Computed values

formula; symmetry; method; normalized volume derivative of the magnetic moment, (V/M)(dM/dV); modulus of hydrostatic compression [GPa]; experimental value
tetragonal Zr2Co; I4/mcm; r2SCAN; 4.95; 107; bulk modulus = 100 GPa (tetragonal CuAl2-type, 303 K, high-pressure synchrotron XRD)
HfMnAl; Imma; r2SCAN; 1.16; 108; -